Computed values

GGA-PBE predicts that the point defect Bi$_{Ta}$ in TaTe$_{4}$ (tantalum tetratelluride) (space group C2/c, No. 15) (sublattice concentration 1/6) has a lattice constant a of 9.392 Å, a lattice constant b of 9.426 Å, a lattice constant c of 7.164 Å, a mean distance from the doped site to its 8 nearest neighbours of 3.172 Å and a change in volume per atom of 3.843 %.
PBE+D3(BJ) predicts that the point defect S$_{i}$[0] in ordered MoS$_{0.5}$Se$_{1.5}$ (space group P3m1, No. 156) (cell size N$_{atoms}$ = 24) has a largest shift of a host atom of 1.482 Å.
PBE+D3(BJ) gives a 2D slab of LiOH (lithium hydroxide) (space group P4/nmm, No. 129) (1L nanosheet) a cleavage energy of 0.4 J/m2.
GGA-PBEsol predicts that a (100)-oriented surface of YCu$_{2}$Ge$_{2}$ (space group I4/mmm, No. 139) (6.0 Å thick film) has a surface energy of 1.6 J/m2.
HSE predicts that the point defect V$_{Zr}$[0] in a sheet of ZrS$_{2}$ (zirconium disulfide) (cell size N$_{atoms}$ = 36) has an ionization energy of 7.0 eV.
GGA-PBEsol predicts that a (001)-oriented surface of CoAl$_{2}$ (space group I4/mmm, No. 139) (4.1 Å thick film) has a work function of 3.9 eV.
In experiments on bulk PbBr2 (Pnma), the band gap is 4.1 eV (8 K, two-photon excitation spectroscopy). DFT-LDA predicts that a 2D slab of PbBr$_{2}$ (lead(II) bromide) (space group P6$_{3}$mc, No. 186) (2L) has a computed band gap of 2.5 eV.
GGA-PBE gives a (100)-oriented surface of YNi$_{2}$Si$_{2}$ (space group I4/mmm, No. 139) (7.8 Å thick film) a density of states within about 0.2 eV of the Fermi level of 0.644 states/eV per atom.
GGA-PBEsol gives the (11-20) surface of In2Al3As5 (space group R3m) (4.1 Å film) an electron affinity of 3.7 eV.
mBJ predicts that Al$_{6}$PSb$_{3}$As$_{2}$ (space group Pm, No. 6) has a hole mass (harmonic mean over directions) of 0.276 m_e.
GGA-PBEsol gives Co4GeSi3 (space group R3) a lattice constant a of 6.255 Å and a lattice constant c of 7.712 Å.
DFT-LDA predicts that the (010) surface of WMo (space group Cmmm) (6.7 Å film) has a work function of 4.8 eV.
PBE+D3(BJ) predicts that ordered W$_{0.5}$Mo$_{0.5}$Te$_{2}$ (space group Pm, No. 6) has a density of states within about 0.4 eV of the Fermi level of 0.331 states/eV per atom.
r2SCAN+D3(BJ) predicts that Sn$_{3}$S$_{2}$Se$_{4}$ (space group C2/m, No. 12) has a volume of 25 Å³/atom.
GGA-PBEsol predicts that the point defect V$_{Al}$[0] in ordered In$_{0.5}$Al$_{0.5}$Sb (space group P3m1, No. 156) (cell size N$_{atoms}$ = 36) has a mean outward shift of the defect site's first shell of neighbours of -0.377 Å and a largest shift of a host atom of 1.132 Å.
DFT-LDA gives Mg4SiGe (space group P4/mmm) an elastic Debye temperature of 512.4 K.